MgCd2ZnS4 [P-42m] | LDA | V/N: 22 Å^3/atom
PdTeO3 [C2/m] | vdW-DF3-opt1 | V/N: 13 Å^3/atom
CsRbAgAuSSe [P1] | r2SCAN | V/N: 37 Å^3/atom
Mg6ZnInGa [P-62c] | HSE06 | V/N: 21 Å^3/atom
Nb3VB4 [Pc] | PET-OMat-S (machine-learned potential) | V/N: 11 Å^3/atom
CaSnZn2O4 [Pmm2] | SOGGA | V/N: 16 Å^3/atom
ordered MoS1.5Te0.5 [Pmc2_1] | r²SCAN+rVV10 | V/N: 20 Å^3/atom
Rh4Cu3NiAl4 [Amm2] | PBEsol | V/N: 15 Å^3/atom
NbBC [P-6m2] | HSE06 | V/N: 9 Å^3/atom
Hf5ZrB3N2 [P1] | PBEsol | V/N: 14 Å^3/atom
TiRh5Ga4 [P4/mmm] | MACE-MPA-0 (machine-learned potential) (remark: doubtful: it relaxed to a cell whose proportions differ from the given one's by over 8%) | V/N: 14 Å^3/atom
Pd4Au3Al [Fmmm] | PET-OMat-S (machine-learned potential) | V/N: 16 Å^3/atom
SrCa3Ag8Al8 [I4mm] | HISS | V/N: 21 Å^3/atom
PtSe2 [Pa-3] | MACE-MPA-0 (machine-learned potential) | V/N: 20 Å^3/atom [measured: PtSe2 (P-3m1): volume 20.18 Å³/atom (diffraction)]
TiAl4 [I4/m] | EAM (force field) | V/N: 17 Å^3/atom
Al2Te5 [P-1] | PET-OMAD-S+D3(BJ) (machine-learned potential) | V/N: 29 Å^3/atom
ZrRhPdAl [I-4m2] | r2SCAN | V/N: 16 Å^3/atom
V5Mo2 [C2/m] | PBEsol | V/N: 14 Å^3/atom
PdGeS2Se [C2/m] | r²SCAN+rVV10 | V/N: 22 Å^3/atom
lanthanum indium oxide (LaInO3) [P2_1/m] | r2SCAN | V/N: 16 Å^3/atom [measured: LaInO3 (Pnma): volume 13.97 Å³/atom (295 K, diffraction)]
Ti3Ta [Imm2] | EAM (force field) | V/N: 18 Å^3/atom
Sc2PdCu2 [P4/mbm] | PET-OMat-S (machine-learned potential) | V/N: 17 Å^3/atom
Pt7Ni2 [P-31m] | PET-OMat-S (machine-learned potential) | V/N: 15 Å^3/atom
Ir2Rh3Ni2 [P-1] | HISS | V/N: 13 Å^3/atom
RhSn [P6_3/mmc] | r2SCAN | V/N: 19 Å^3/atom [measured: RhSn (P213): volume 16.92 Å³/atom (diffraction)]
Mg2Zn2Al [P4/mbm] | LDA | V/N: 18 Å^3/atom
Sc3BiTe2 [I4/mmm] | r2SCAN | V/N: 26 Å^3/atom
In3Al2N2P3 [Imm2] | HSE06 | V/N: 19 Å^3/atom
Cs2Ca2H2Cl3F [Fmmm] | r2SCAN | V/N: 25 Å^3/atom
Sr2NiPt3Ge4 [P-4m2] | MACE-MPA-0 (machine-learned potential) | V/N: 20 Å^3/atom
CdScBi [P4/nmm] | BEEF-vdW | V/N: 28 Å^3/atom
LuSeO3Cl [Pnma] | r2SCAN | V/N: 18 Å^3/atom